First-principles data

Ir$_7$Fe (Fm$\bar{3}$m, no. 225) / vdW-DF2 (remark: not the ground state; doubtful: it includes the strain energy of another functional's geometry) / formation energy: 0.09 eV per atom
ScKSeTe (R3m, no. 160) / GGA-PBEsol / bulk modulus: 38 GPa
Al2CO (R-3m), +1.5% biaxial strain in the (10-10) plane / r²SCAN (remark: without LO-TO splitting) / highest zone-center phonon frequency: 763 cm⁻¹
LaRu3B2 (P6/mmm) / PET-OMat-S (machine-learned potential) / formation energy: -0.39 eV per atom
Ni$_2$MoSi$_2$ (P4/mbm, no. 127) / SOGGA11 / volume: 12.5 Å³ per atom
MnP-type vanadium(II) sulfide, (001) in-plane biaxial strain of -0.5% / GGA-PBEsol / volume: 12.9 Å³ per atom [measured: unstrained VS (Pnma): volume = 14.11 Å³/atom (diffraction)]
AlSc$_2$N$_3$ (I4/mmm, no. 139), (001) in-plane biaxial strain of -1% / PBEsol on HSE06 bands + SOC / electron mobility at 300 K (mean over directions): 389.1 cm²/(V s) / electron mobility at 300 K (in the strained plane, on average): 550.2 cm²/(V s) / electron mobility at 300 K (normal to the strained plane): 67.08 cm²/(V s) / hole mobility at 300 K (mean over directions): 233.6 cm²/(V s) / hole mobility at 300 K (in the strained plane, on average): 275.2 cm²/(V s) / hole mobility at 300 K (normal to the strained plane): 150.3 cm²/(V s)
barium fluosilicate (BaSiF$_6$) (Fm$\bar{3}$m, no. 225) / MS-PBEl / volume: 20.2 Å³ per atom [measured: BaSiF6 (R-3m): volume = 13.08 Å³/atom (diffraction)]